Within PET-OMat-S (machine-learned potential), wurtzite GaP (P63mc) (remark: without LO-TO splitting) is found to have a highest optical phonon frequency at Γ of 349 cm-1. Experimentally, GaP (F-43m) has a highest zone-centre phonon of 364.2 cm⁻¹ (far-infrared ellipsometry). ordered HgS0.2Te0.8 (R3m) was studied in PET-MAD-S 1.6 (machine-learned potential) (remark: without LO-TO splitting), where its highest optical phonon frequency at Γ equals 237 cm-1.